DFT results

hexagonal Co3Ge2 (P-6m2) was studied in GGA-PBEsol, where its V/N equals 12 Å³ per atom.

As measured, unstrained FeSb2S4 (Pnma) has a volume of 21.65 Å³/atom (diffraction). Within PET-OMAD-S (machine-learned potential), berthierite (FeSb2S4) (biaxially strained by -1.2% in the (001) plane) is found to have a V/N of 19 Å³ per atom.

Within CHGNet 0.3.0 (machine-learned potential), rhombohedral Mo6SbS8 (R-3) is found to have a V/N of 19 Å³ per atom.

orthorhombic CoAuRuAl (Pmmm) (under an applied pressure of 9 GPa) was studied in GGA-PBEsol, where its V/N equals 13 Å³ per atom.